DFT results

| Crystal | Symmetry | Theory | Remark | Atomic volume [Å3/atom] | experiment |
|---|---|---|---|---|---|
| Ba5ZnCd5 | Amm2 | GGA-PBEsol | - | 33.4 | - |
| rhombohedral Sc5AgSe6S2 | R3m, no. 160 | N12 | - | 23.5 | - |
| orthorhombic Ti2N2O | Cmc2_1, no. 36 | SevenNet-0 (machine-learned potential) | - | 16.5 | - |
| SrPS4 | P-1 | r2SCAN+rVV10 | - | 24.8 | - |
| trigonal ScHf2N3 | P-3m1, no. 164 | PET-OMAD-S (machine-learned potential) | - | 11.3 | - |
| BaO | P63/mmc | SevenNet-l3i5 (machine-learned potential) | - | 25.7 | - |
| ZnTe | F-43m | PET-OMat-S+D3(BJ) (machine-learned potential) | - | 28.2 | volume 28.22 Å³/atom (diffraction) |
| monoclinic PdPtNi3GeSi3 | Pm, no. 6 | GGA-PBEsol | - | 12.9 | - |
| orthorhombic Mg3STe2 | Imm2, no. 44 | PET-OMat-S+D3(BJ) (machine-learned potential) | - | 28.9 | - |
| tetragonal Pd6Pt2ZnCd3 | I4mm, no. 107 | GGA-PBEsol | - | 15.4 | - |
| ZnSn3Te4 | P4/mmm | GGA-PBEsol | - | 29.1 | - |
| monoclinic K2NaLiPbO4 | Cm, no. 8 | r²SCAN | - | 15.1 | - |
| hexagonal Hf5TiTe6 | P-62m, no. 189 | HSE | - | 22.9 | - |
| monoclinic Sn4GeSiC2 | Pm, no. 6 | PET-OMat-S (machine-learned potential) | - | 23.4 | - |
| Ni4Mn3Fe | I4/mmm | r2SCAN+rVV10 | doubtful: it relaxed to a cell whose proportions differ from the given one's by over 8% | 12.1 | - |
| tetragonal Ti4SiBi2 | I4/mcm, no. 140 | GGA-PBEsol | - | 18.8 | - |